Computed values

tetragonal TiNiCuCd [P4mm, No. 99] by MACE-MPA-0 (machine-learned potential) → atomic volume 15 Å³ per atom
Heusler LaAg2In, +1.5% biaxial strain in the (110) plane by DFT-r2SCAN → atomic volume 24 Å³ per atom [experiment: unstrained LaAg2In (Fm-3m): volume = 22.90 Å³/atom (diffraction)]
GeSe, sheet, -1% biaxial strain in its plane by HSEsol → theoretical bandgap energy 1.1 eV
natrite (disodium carbonate), +0.75% biaxial strain in the (001) plane by DFT-r2SCAN → softest optical mode frequency at q = 0 (negative if unstable) -56.46 cm-1, direction-averaged optical dielectric constant 2.269, directionally averaged long-wavelength refractive index 1.506 [experiment: unstrained Na2CO3 (C2/m): refractive index = 1.535 (powder)]